When TiNiSi (space group F-43m) (-3.6% biaxial strain in the (110) plane) is calculated with PBE, the volume per atom is 13.7 Å3/atom. In experiments on unstrained TiNiSi (Pnma), the volume is 13.19 Å³/atom (diffraction).